Q: What does rev-vdW-DF2 give for hexagonal WSnSe4 (tungsten tin selenide) (P-6m2)?
A: The a is 3.508 Å, the lattice parameter c is 13.00 Å, the crystal density is 7.411 g/cm3, the average nearest-neighbor distance is 2.658 Å, the shortest Se nearest-neighbour distance is 2.591 Å and the longest Se–neighbour distance in the first coordination sphere is 2.725 Å.

Task: estimate the r²SCAN result for tetragonal Sc2TaVO8 (scandium tantalum vanadium oxide) (I-4) (+3% (001) biaxial strain).
Answer: a 5.083 Å, lattice parameter c 10.31 Å, crystal density 5.605 g/cm3, average nearest-neighbor distance 1.881 Å, shortest O nearest-neighbour distance 1.739 Å and longest O–neighbour distance in the first coordination sphere 2.219 Å

Q: What does PBEsol give for α-quartz-type GaAsO4 (P3_121) (ε_[11-20] = -1.6%, uniaxial)?
A: The a is 5.008 Å, the lattice parameter c is 11.52 Å, the crystal density is 4.202 g/cm3, the average nearest-neighbor distance is 1.728 Å, the shortest Ga nearest-neighbour distance is 1.834 Å and the longest Ga–neighbour distance in the first coordination sphere is 1.844 Å.
In experiments on unstrained GaAsO4 (P3121), a = 4.993, c = 11.366 Å (293 K, diffraction). In experiments on unstrained GaAsO4 (hexagonal, P3121), the density is 4.2 g/cm³ (calculated from X-ray cell).

Q: What does PBE give for monoclinic ordered Sc0.75Al0.25N (C2/m)?
A: The a is 10.33 Å, the b-axis lattice constant is 3.120 Å, the lattice parameter c is 5.427 Å, the crystal density is 4.195 g/cm3, the average nearest-neighbor distance is 2.175 Å and the β angle of the conventional unit cell is 99.53 degrees.

Task: estimate the PBEsol result for trigonal ordered In0.5Ga0.25Al0.25N (P3m1).
Answer: a 3.332 Å, lattice parameter c 21.89 Å, crystal density 6.034 g/cm3 and average nearest-neighbor distance 1.990 Å

Task: estimate the PBE result for SbNbCSn (P3m1) (at 0.5 GPa).
Answer: a 3.282 Å, lattice parameter c 8.965 Å, crystal density 6.859 g/cm3, average nearest-neighbor distance 2.331 Å and mean distance between the antimony site and the 3 closest atoms 2.176 Å

Task: estimate the PBEsol result for monoclinic ordered Y3Sc0.5Ga0.5N4 (C2/m) (ε_[010] = +3%, uniaxial).
Answer: a 21.72 Å, b-axis lattice constant 3.448 Å, lattice parameter c 5.802 Å, crystal density 5.835 g/cm3, average nearest-neighbor distance 2.345 Å and shortest N nearest-neighbour distance 2.269 Å

Q: What does PBE+D3(BJ) give for trigonal Sb2SSe2 (P3m1) (P = 3 GPa)?
A: The a is 3.900 Å, the lattice parameter c is 9.273 Å, the crystal density is 5.893 g/cm3 and the average nearest-neighbor distance is 2.750 Å.

Q: What does PBE give for CoAuCu2Sn4 (P3m1) (-2% uniaxial strain along [11-20])?
A: The a is 4.140 Å, the lattice parameter c is 10.68 Å, the crystal density is 9.120 g/cm3, the average nearest-neighbor distance is 2.629 Å, the shortest Co nearest-neighbour distance is 2.534 Å and the longest Co–neighbour distance in the first coordination sphere is 2.714 Å.

Task: estimate the PBEsol result for CsNbWO6 (Imma).
Answer: a 7.305 Å, b-axis lattice constant 7.375 Å, lattice parameter c 10.41 Å, crystal density 5.990 g/cm3 and average nearest-neighbor distance 2.060 Å

Task: estimate the PBE+D3(BJ) result for Janus SnSSe (P3m1).
Answer: a 3.754 Å, lattice parameter c 5.909 Å, crystal density 5.291 g/cm3 and average nearest-neighbor distance 2.643 Å

Q: What does PBE give for rhombohedral ordered Mg0.2Zn0.8S (R3m)?
A: The a is 3.881 Å, the lattice parameter c is 47.70 Å, the crystal density is 3.571 g/cm3, the average nearest-neighbor distance is 2.366 Å, the shortest Mg nearest-neighbour distance is 2.411 Å and the longest Mg–neighbour distance in the first coordination sphere is 2.468 Å.